crystal, space group, theory, volume [Å³ per atom], measured
GaB5Sb5As, Cm, r2SCAN meta-GGA, 18.8, -
SiC (silicon carbide), Cm, PET-MAD-S 1.6 (machine-learned potential), 10.5, SiC (R3m): volume 10.35 Å³/atom (diffraction)